Computed values

| compound | space group | measured | theory | result |
|---|---|---|---|---|
| MoBr3 | Pmmn, #59 | volume = 28.70 Å³/atom (298 K, diffraction) | BEEF-vdW | cell volume per atom 33.0 Å³/atom |
| AgNbO3 | Pbcm, #57 | - | PBE0 | E_form -1.96 eV atom⁻¹ |
| KInS2 | C2/c, #15 | - | MS2 | E_form -1.02 eV atom⁻¹ |
| CeCo3B2 | P6/mmm | Debye temperature = 278 K (calorimetric, specific heat) | revPBE+D3 | longitudinal acoustic velocity (v_L) 6.73 km/s; transverse acoustic velocity 3.81 km/s; Debye temperature 573 K |
| Ba2YGaTe5 | Cmc2_1, #36 | a = 4.441, b = 20.035, c = 14.053 Å (153 K, diffraction, on the paper's own axes) | revPBE+D3 | lattice constant a 4.434 Å; b-axis lattice constant 19.838 Å; length of lattice vector c 13.904 Å |
| cubic BSb | - | - | PBEsol | cell volume per atom 17.8 Å³/atom |
| B20 MnSi | - | ordered moment = 0.4 μB (B20, for Mn, approximate, helical ordered state) | r²SCAN+D4 | local spin moment on Mn 2.17 Bohr magnetons |
| Pb2O3 | P2_1/c, #14 | - | PBE | theoretical E_g^dir 1.14 eV |